Simulation summary

DFT (LDA) run on Heusler TiCo₂Sn finished: Fermi-surface average of vF = 2.009 10⁵ m/s, largest on-site spin moment = 0.869 Bohr magnetons [expt.: ordered moment = 1.03 μB (for Co, Moment per Co)]
DFT-PBEsol run on EuNb2O6 in P4/mmm, -2% uniaxial strain along [001] finished: largest on-site spin moment = 6.411 Bohr magnetons, E_strain = 6.705 meV atom⁻¹, uniaxial stress (+ tensile, − compressive) = -7.983 GPa